{"compound": "(001) Co1 Fe1 surface", "space_group": "No. 74", "system": "15.9 Å thick layer", "method": "PBE", "net magnetic moment μ [Bohr magnetons per atom]": 2.19}
{"compound": "chromium tribromide (CrBr₃)", "space_group": "No. 148", "method": "LDA+U", "net magnetic moment μ [Bohr magnetons per atom]": 0.75, "measured": "saturation moment per atom 0.7725 μB (SQUID magnetometry)"}
{"compound": "(110) L10 NiFe surface", "system": "8.7 Å thick layer", "method": "LDA", "net magnetic moment μ [Bohr magnetons per atom]": 1.63}
{"compound": "Bi1 La1 O6 Ti2", "space_group": "No. 25", "method": "PBEsol", "net magnetic moment μ [Bohr magnetons per atom]": 0.03}